Simulation summary

formula	space group	case	experimental value	method	result
LiCoGeO4	Imma	element: Li	-	r²SCAN+U	average voltage for full Li extraction 5.37 V
alpha-Ta2C	P-3m1	-	-	r²SCAN	total magnetic moment per atom 0.00 μB per atom
trigonal Na3LiBe2F8	P-3m1, trigonal	-	-	r²SCAN	crystal density 2.78 g/cm³; decomposition energy ΔEd (compound minus competing phases) 19 meV per atom; cohesive energy of the solid 4.64 eV/atom
rhombohedral Ba3Y4O9	R-3c, rhombohedral	-	-	r²SCAN	total magnetic moment per atom 0.00 μB per atom
tetragonal RbCuWS4	I-4, tetragonal	-	-	r²SCAN	crystal density 4.19 g/cm³; decomposition energy ΔEd (compound minus competing phases) -18 meV per atom; cohesive energy of the solid 4.37 eV/atom
Sr2CrRuO6	R-3	-	-	PBE+U	site magnetic moment (max.) 2.28 μ_B; saturation magnetic polarisation Js 0.00 T; FM stabilisation energy against the most favourable competing order -216 meV per magnetic atom
monoclinic Pb2MnVO6	P2_1/m, monoclinic	-	-	GGA-PBEsol	average volume per atom 14.7 Å^3/atom
Hf2Rh4GaSb	P4/mmm	-	-	r²SCAN	crystal density 12.44 g/cm³; decomposition energy ΔEd (compound minus competing phases) 106 meV per atom; cohesive energy of the solid 5.84 eV/atom; density of states at the Fermi level 0.57 per eV per atom
spinel MnCr2S4	Fd-3m	-	volume = 18.45 Å³/atom (diffraction)	GGA-PBE	average volume per atom 18.1 Å^3/atom
tetragonal BaCuTeF	P4/nmm, tetragonal	-	-	HSE	average volume per atom 23.3 Å^3/atom
hexagonal InVCl3	P6_3/mmc, hexagonal	-	-	r²SCAN+U+rVV10	average volume per atom 24.4 Å^3/atom
triclinic BaBi2F8	P1, triclinic	-	-	GGA-PBE	ΔEf -2.80 eV/atom
Li2BeCl4	I-42m	-	-	HSEsol	calculated energy band gap 7.38 eV
rhombohedral AgBiP2Se6	R3, rhombohedral	-	-	r²SCAN+rVV10	ΔEf -0.24 eV/atom
delafossite silver ferrite	R-3m, rhombohedral	-	-	r²SCAN	site magnetic moment (max.) 3.88 μ_B; saturation magnetic polarisation Js 0.00 T; FM stabilisation energy against the most favourable competing order -40 meV per magnetic atom
hexagonal HfAuGa	P-6m2, hexagonal	-	-	r²SCAN	shear modulus G 71 GPa; Young's modulus E 183 GPa